Calculated properties

Ni2GeSi [Pmm2], (110) surface, 9.0 Å film
functional: PW91
vacuum work function: 4.7 eV

monoclinic AlBP₂ [C2/m], (100)-oriented surface, film 5.9 angstroms in thickness
functional: r²SCAN
E_vac − E_CBM: 4.8 eV

orthorhombic In₆P₄SbAs [C222], neutral In vacancy defect (VIn) (next to 4 P), 24 atoms per supercell, pure elements as reference
functional: PBEsol
remark: doubtful: it relaxed to a cell whose proportions differ from the given one's by over 8%
E_form: 3.9 eV

rhombohedral BiSbSeTe₂ [R3m]
functional: PBE+D3(BJ)
bulk elastic modulus: 41 GPa

Sc2PbSnO6 [R3], Mn substituting for Sc (site 1 of 2), 1 in 6
functional: PBEsol
net spin magnetic moment per cell: 4 μB
maximum local spin moment: 3.544 μB

NaBiS₂ (sodium bismuth sulfide), slab cut parallel to the (11-20) plane, roughly 8 Å in thickness, a {110} face of the cubic parent, outermost bismuth substituted with yttrium
functional: PBEsol
E_vac − E_CBM: 2.4 eV

monoclinic Hf₅N₅O₂ [C2/m]
functional: r²SCAN
length of lattice vector a: 10.35 Å
b: 3.051 Å
unit cell dimension c: 9.062 Å

trigonal barium disilicide, (11-20)-oriented surface, film 6.1 angstroms in thickness
functional: RPBE+D3
remark: doubtful: it includes the strain energy of another functional's geometry
surface energy per unit area: 0.6 J m-2

rhombohedral ordered Sn₀.₅Ge₀.₅S₀.₅Se₀.₅ [R3m], neutral Se-on-Sn antisite (SeSn), 28 atoms per supercell, pure elements as reference
functional: PET-MAD-S 1.6 (machine-learned potential)
remark: doubtful: it relaxed to a cell whose proportions differ from the given one's by over 8%
E_form: 0.9 eV

rock-salt cesium chloride [Fm-3m]
functional: PBE
calculated band gap: 4.9 eV
experimental value: CsCl (Pm-3m): band gap 8.3 eV

orthorhombic FePtNi₂ [Pmmm], (110)-oriented surface, film 8.3 angstroms in thickness
functional: vdW-DF-cx
remark: doubtful: it includes the strain energy of another functional's geometry
surface energy per unit area: 2.5 J m-2

Sb2SeTe2 [P1], neutral Te vacancy (site 1 of 4), 30-atom cell, from the pure elements
functional: PBE+D3
remark: doubtful: it includes the strain energy of another functional's geometry
E_form: 1.5 eV